DFT results

We ran r2SCAN+rVV10 on Co in Fm-3m and found that its magnetic moment is 1.8 μB/atom. When it is measured, the saturation moment per atom is 1.7 μB (close-packed cubic).
We ran DFT (PBE) on Ga4As3P in P-43m and found that its lattice constant a is 5.686 Å, its density is 4.830 g/cm³, its mean distance to the nearest neighbour is 2.439 Å and its mean distance from As to its 4 nearest neighbours is 2.478 Å.
When AlScPAs(100) surface in Pmn2_1 (8.2 Å film) is calculated with DFT (PBEsol) (remark: doubtful: the cells may differ in a second way, such as a distortion that only some of them made, so their differences needn't come from the stated change), the ionization potential is 4.7 eV.
We ran PBE+D3(BJ) on a sheet of Sb2Se3 in Pnma (1 layer) (remark: doubtful) and found that its electron effective mass is 0.14 m_e.
We ran DFT (PBE) on the point defect S(Br) in Ti2PBr in P-6m2 (11.1% S) and found that its lattice constant a is 3.359 Å, its lattice constant c is 6.864 Å, its mean distance from the doped site to its 6 nearest neighbours is 2.626 Å and its change in volume per atom is -1.516 %.
When WIn5AlO12 in P1 is calculated with DFT (PBEsol) (remark: doubtful), the hole mass (harmonic mean over directions) is 2.772 m_e.
We ran DFT (PBE) on Sn2Ni3Au2(001) surface in C2/m (5.0 Å film) and found that its surface energy is 0.8 J/m2.
When the point defect As(P)[0] in Al3PAs2 in Imm2 (30-atom cell, from the pure elements) is calculated with MACE-MPA-0 (machine-learned potential), the formation energy is 0.3 eV.
When the (11-20) surface of TiTaC2 in R-3m (9.4 Å film) is calculated with PET-OMat-S (machine-learned potential), the surface energy is 3.3 J/m2.
When a sheet of Cu2SeTe in Pmm2 (3 layers) is calculated with DFT-LDA (remark: doubtful), the work function is 5.4 eV.
When the (100) surface of orthorhombic PtSi in Pnma (8.4 Å film) is calculated with DFT (PBEsol), the mean distance to the nearest neighbour is 2.384 Å, the distance between the film's outermost nuclei is 7.303 Å and the shortest distance between two atoms is 2.349 Å.
We ran DFT (PBEsol) on Zr4CN3(010) surface in C2/m (4.9 Å film) and found that its work function is 3.1 eV.
We ran MACE-MPA-0 (machine-learned potential) on a sheet of PtMnSe4 and found that its formation energy is -0.4 eV/atom.
When ZnCdSe2(010) surface in Pmc2_1 (21.6 Å film) is calculated with PBEsol+U, the ionization potential is 5.7 eV.
We ran rev-vdW-DF2 on tetragonal WSi2(001) surface (7.8 Å film) and found that its density of states within about 0.2 eV of the Fermi level is 0.617 states/eV per atom.
We ran DFT-LDA on TaNSe in P2_1/c and found that its calculated band gap is 0.0 eV.
We ran DFT (PBE) on a neutral Ca vacancy in CaCd2As2 in P-3m1 (30-atom cell, from the pure elements) (remark: doubtful) and found that its formation energy is 3.7 eV.
We ran revPBE on Zn2Mg2S3Se(11-20) surface in P3m1 (9.8 Å film) (remark: doubtful: it includes the strain energy of another functional's geometry) and found that its surface energy is 0.3 J/m2.
We ran DFT (PBEsol) on SnGeCSiO8 in Imm2 and found that its density is 4.237 g/cm³, its mean distance to the nearest neighbour is 1.580 Å, its lattice constant a is 5.970 Å, its lattice constant b is 6.739 Å, its lattice constant c is 7.002 Å and its mean distance from Ge to its 6 nearest neighbours is 1.972 Å.
When CuAl(110) surface in P4/mmm (5.9 Å film) is calculated with DFT (PBEsol), the mean distance to the nearest neighbour is 2.559 Å, the distance between the film's outermost nuclei is 4.111 Å and the shortest distance between two atoms is 2.524 Å.
When AlAgO2(010) surface in Pna2_1 (3.4 Å film) is calculated with HSE06@PBE, the calculated band gap is 3.0 eV. Experimentally, bulk AlAgO2 (Pna21) has a band gap of 2.95 eV (powder).
We ran RPBE on Pt2GeSi(010) surface in P2_1/m (7.3 Å film) and found that its density of states within about 0.2 eV of the Fermi level is 0.400 states/eV per atom.
When Ga2AlInO6 in R3 is calculated with MACE-MPA-0 (machine-learned potential), the transverse speed of sound in a polycrystal is 3.704 km/s and the elastic Debye temperature is 564.8 K.
When a sheet of WSSe in P-3m1 (4 layers) is calculated with PBE+D3(BJ), the ionization potential is 4.4 eV.
When the (311) surface plane of gray tin (Sn) (10.0 Å film, hydrogen-capped) is calculated with DFT (PBE), the electron affinity is 4.4 eV.
We ran DFT (PBEsol) on the point defect V(B)[0] (next to 5 B and 1 C) in rhombohedral B4C (60-atom cell) and found that its net spin moment of the cell is 1 μB and its largest spin moment on one atom is 0.081 μB.
When the (10-10) surface of Sc2InN3 in P-3m1 (8.5 Å film) is calculated with DFT (PBEsol), the ionization potential is 3.8 eV.
We ran LAK on NiPdPtFe in Pmmm and found that its density of states within about 0.4 eV of the Fermi level is 0.604 states/eV per atom, its spin polarisation near the Fermi level is -61.64 % and its largest spin moment on one atom is 3.531 μB.
We ran DFT (PBE) on S(001) surface in Pm-3m (20.3 Å film) (remark: doubtful: the cells may differ in a second way, such as a distortion that only some of them made, so their differences needn't come from the stated change) and found that its work function is 5.9 eV. In the lab, S (Fddd) shows a work function of 5.4 eV.
When a (111) film of CoSi2 (about 12 Å thick, with Cu for the outermost Si) is calculated with DFT (PBE), the mean distance to the nearest neighbour is 2.297 Å, the height between the outermost atoms is 10.88 Å and the distance from a replaced site to the nearest atom of the rest of the film is 2.366 Å.
When NbVCN in P3m1 is calculated with DFT (PBE), the lattice constant a is 2.949 Å and the lattice constant c is 5.272 Å.
When Nb4CaSrLi4O14 in Amm2 is calculated with DFT (PBEsol), the volume is 12 Å³/atom.